DFT results

BiIn6Sb2Se3 in C2/m; r2SCAN; bulk modulus B: 56 GPa
AgLaO in P4/nmm, (100) surface plane, film thickness 6.0 Å; HISS+SOC (remark: doubtful: it includes the strain energy of another functional's geometry); specific surface energy: 0.8 J m⁻²
ScInTe2 in R3m, neutral Te vacancy (site 1 of 2), 28-atom cell; LDA (remark: doubtful: the average over energy may be far from the value at the Fermi level itself, and can even change the other way); density of states within about 0.4 eV of the Fermi energy: 0.258 states/eV per atom
tetragonal InTe in I4/mcm; r²SCAN-L; atomic volume: 33 Å³/atom; vs experiment: InTe (Fm-3m): volume 29.22 Å³/atom (diffraction)
IrBa3C3N3 in P63/m, (0001) surface plane, film thickness 8.6 Å; PET-MAD-S 1.6 (machine-learned potential); specific surface energy: 0.5 J m⁻²
BaPd4BiP2 in P4/mmm; r²SCAN+SOC; density of states within about 0.4 eV of the Fermi energy: 0.599 states/eV per atom
BaAuNiSn2 in P4/nmm, (100) surface, 4.7 Å film; HISS+SOC (remark: doubtful); density of states within about 0.2 eV of the Fermi energy: 0.317 states/eV per atom
Ga2Cu3Y in P63/mmc, (10-10) surface plane, film thickness 3.5 Å; HISS (remark: doubtful); work function: 4.0 eV
MnFePt2Ni12 in P4/mmm, neutral H interstitial, 32-atom cell; PBEsol (remark: doubtful: the average over energy may be far from the value at the Fermi level itself, and can even change the other way); spin polarisation of the electronic states near the Fermi level: -37.85 %
Ir2Cu3 in R-3m, (10-11) surface, 6.9 Å film; SOGGA (remark: doubtful: it includes the strain energy of another functional's geometry); specific surface energy: 2.6 J m⁻²
Pt3Ru5 in Cmm2; SOGGA; density of states within about 0.4 eV of the Fermi energy: 1.210 states/eV per atom
SnTi2N in R3m, (11-20) surface plane, film thickness 9.2 Å; PBEsol; density of states within about 0.2 eV of the Fermi energy: 0.641 states/eV per atom